formula  space group  system  theory  remark  result  measured
tetragonal Cs2ZnCl5  P4/mmm  -  MS-B86bl  -  volume 38 Å³ per atom  -
Ta2AlC  R3m  -  DFT-PBEsol  without LO-TO splitting  highest zone-center phonon 679 cm⁻¹  -
Y4Ga2Al  R-3m  -  BEEF-vdW  -  volume 25 Å³ per atom  -
tetragonal Ni2AuCd  P4/mmm  +1% strain along the [100] axis, no transverse cell relaxation  PET-MAD-S 1.6 (machine-learned potential)  without LO-TO splitting  highest zone-center phonon 219 cm⁻¹  -
orthorhombic RhAsTe  Pmn21  -  DFT-r2SCAN  -  bulk modulus 124 GPa  -
MgPbSSe  P4/mmm  -  DFT-r2SCAN  -  lowest optical phonon at the zone centre (negative if imaginary) -138.1 cm⁻¹  -
Cu3Si  P2/m  on the lattice of Pt3Si  DFT-PBEsol  -  density of states within about 0.4 eV of the Fermi level 0.381 states/eV per atom  -
alpha-beryllium oxide  -  -  mBJ  -  theoretical band gap 9.6 eV  band gap 10.6 eV (wurtzite)
tetragonal BaSrGa2Ge2  P4mm  -  HISS  -  theoretical band gap 0.0 eV  -
fluorite calcium fluoride  -  -0.75% uniaxial deformation along [111]  DFT (LDA)  -  volume 13 Å³ per atom  unstrained CaF2 (Fm-3m): volume 13.59 Å³/atom (298 K, diffraction)
trigonal Nb3Se2Te4  P3m1  -  DFT (LDA)  -  density of states within about 0.2 eV of the Fermi level 1.017 states/eV per atom  -
Sn7Se2Te5  C2/m  +4.5% shear strain between [100] and [010]  PET-OMAD-S (machine-learned potential)  -  lowest optical phonon at the zone centre (negative if imaginary) -31.59 cm⁻¹  -
ScAlN2  P-4m2  +2% biaxial strain in the (110) plane  PET-MAD-S 1.6+D3(BJ) (machine-learned potential)  -  volume 12 Å³ per atom  -
monoclinic SrAsPN4  Cc  with the lattice vectors of CaAsPN4  r2SCAN50+SOC  -  theoretical smallest direct gap 8.173 eV  -
CaAl2Si2-type BaMg2As2  P-3m1  -  DD-RSH-CAM  -  theoretical band gap 1.7 eV  -
Ba3Sr3AsP2Br3  Cm  -  DFT-r2SCAN  -  mean electronic relative permittivity 5.059; long-wavelength refractive index (mean over directions) 2.249  -
NbNiGe  P63mc  -  DFT-PBEsol  -  phonon-limited resistivity at 300 K 56 μΩ cm  -
Sc2LaAl9  R-3m  -  DFT-r2SCAN  -  resistivity from phonons at 300 K (in the basal plane) 27.98 μΩ cm; resistivity from phonons at 300 K (along c) 38.47 μΩ cm; electron-phonon coupling constant λ 0.378; electrons' mean free path at 300 K 6.267 nm  -
cubic platinum ditelluride  Pa-3  -  PET-OMAD-S (machine-learned potential)  -  volume 24 Å³ per atom  PtTe2 (P-3m1): volume 24.43 Å³/atom (diffraction)
ZnO2  Pa-3  +3% biaxial strain in the (001) plane, other dimensions held  PET-OMat-S (machine-learned potential)  -  lowest optical phonon at the zone centre (negative if imaginary) 111.0 cm⁻¹  -
cubic MnCo2Al  Fm-3m  -  DFT-HSE06  doubtful  volume 13 Å³ per atom  -
cubic Sn3Pb5  P-43m  -  DFT-HSE06  -  bulk modulus 33 GPa  -
tetragonal HfZr2CN2  I4mm  -  PET-OMAD-S (machine-learned potential)  -  elastic constant C44 120.4 GPa; Poisson's ratio (Hill average) 0.236; longitudinal speed of sound in a polycrystal 6.867 km/s; transverse speed of sound in a polycrystal 4.039 km/s; elastic Debye temperature 583.0 K  -
cubic RuPtGaAl  F-43m  -  DFT-r2SCAN  -  formation energy -0.7 eV per atom  -
tetragonal Ta3RhPt2  P4/mmm  -  DFT-r2SCAN  -  volume 16 Å³ per atom  -
rhombohedral Al5P2As2Sb  R3m  -  DFT-PBEsol  -  lowest optical phonon at the zone centre (negative if imaginary) 44.06 cm⁻¹; mean lattice thermal conductivity at 300 K 25.34 W/(m K); lattice thermal conductivity across the c axis at 300 K 31.45 W/(m K); mean lattice thermal conductivity at 300 K with a single isotope of each element 25.49 W/(m K)  -
SnGe4Si  P3m1  -  DFT-PBEsol  -  elastic constant C44 37.39 GPa; Poisson's ratio (Hill average) 0.239; Vickers hardness (empirical estimate) 6.085 GPa; longitudinal speed of sound in a polycrystal 4.845 km/s; transverse speed of sound in a polycrystal 2.836 km/s; elastic Debye temperature 323.9 K  -
AlBN2  P3m1  +0.5% biaxial strain in the (0001) plane  PET-MAD-S 1.6 (machine-learned potential)  -  mean lattice thermal conductivity at 300 K 18.88 W/(m K); lattice thermal conductivity across the c axis at 300 K 13.72 W/(m K); lattice thermal conductivity along the c axis at 300 K 29.18 W/(m K); mean lattice thermal conductivity at 300 K with a single isotope of each element 19.01 W/(m K)  -
rock-salt BaO  Fm-3m  at 8 GPa  rigid-ion Morse (force field)  -  volume 19 Å³ per atom  -
SbNbO4  Cmc21  +0.8% biaxial strain in the (001) plane  DFT-r2SCAN  -  energy relative to the unstrained cell 1.234 meV/atom; mean in-plane stress, positive in tension 1.777 GPa  -
In4NPAs2  P3m1  -  DFT-r2SCAN  -  formation energy -0.1 eV per atom  -
tetragonal AgNiGaAl  P4mm  -  SCAN  -  density of states within about 0.2 eV of the Fermi level 0.249 states/eV per atom; mean Fermi velocity 8.905 10⁵ m/s  -